| crystal | space group | system | experiment | functional | remark | highest phonon wavenumber at q = 0 (without LO–TO splitting) [cm-1] |
|---|---|---|---|---|---|---|
| CdSbS2Br | C2/m | +3% uniaxial strain along [100], other dimensions held | - | DFT (r2SCAN) | without LO-TO splitting | 330 |
| cubic perovskite HfSrS3 | - | - | - | DFT (PBE) | without LO-TO splitting | 343 |
| ordered Si0.5Ge0.5 | P3m1 | - | Si0.5Ge0.5 (diamond-type random alloy, Fd-3m): highest zone-centre phonon = 490 cm⁻¹ (film, 300 K, Raman scattering) | Tersoff (force field) | without LO-TO splitting | 504 |
| Nb3W3Co6Pt | Cm | - | - | PET-OMat-S (machine-learned potential) | without LO-TO splitting | 354 |
| Zr2PbCaO6 | Pmm2 | - | - | MACE-MPA-0 (machine-learned potential) | without LO-TO splitting | 713 |
| GaTe | - | atomically thin sheet, in the unit cell of GaSe | - | CHGNet 0.3.0 (machine-learned potential) | without LO-TO splitting | 176 |
| Ag2AuSb | P-6m2 | - | - | MACE-MPA-0 (machine-learned potential) | without LO-TO splitting | 133 |
| Zn2HgCdS4 | P3m1 | - | - | SevenNet-0 (machine-learned potential) | without LO-TO splitting | 297 |